DFT results

r2SCAN predicts that barium cadmium copper arsenide (BaCdCuAs2) (space group I-4m2) has a volume per atom of 23.6 Å³ per atom.
r2SCAN predicts that HgCd4STe4 (space group R3m) (+1.6% biaxial strain parallel to (0001)) has a volume per atom of 33.8 Å³ per atom.
r2SCAN predicts that CuAgSi2N2O2 (space group Pm) has a volume per atom of 13.1 Å³ per atom.
r2SCAN predicts that intermetallic Zr8CoNi3 (space group P422) has a volume per atom of 18.3 Å³ per atom.
r2SCAN gives PbGeSi4 (space group Imm2) a volume per atom of 23.3 Å³ per atom.
Measurements on CaF2 (Fm-3m) find a volume of 13.58 Å³/atom (diffraction). r2SCAN+SOC gives fluorite CaF2 a volume per atom of 13.4 Å³ per atom.
r2SCAN+rVV10 predicts that Hf2GeS4Se2 (space group Cm) (uniaxial strain ε = -0.5% along [010]) has a volume per atom of 23.3 Å³ per atom.
PBEsol gives magnesium zinc selenide (MgZnSe2) (space group R-3m) (-1% biaxial strain parallel to (0001)) a volume per atom of 19.1 Å³ per atom.
r2SCAN+D3(BJ)+SOC gives intermetallic SrMgAgSn2 (space group I-4m2) a volume per atom of 25.9 Å³ per atom.
B3LYP predicts that PbGaAlO4 (space group P4/nbm) has a volume per atom of 15.4 Å³ per atom.
r2SCAN gives magnesium mercury telluride (Mg2HgTe3) (space group Cc) a volume per atom of 34.3 Å³ per atom.
PET-OMAD-S (machine-learned potential) gives Sn2Ge7Si (space group Imm2) a volume per atom of 24.7 Å³ per atom.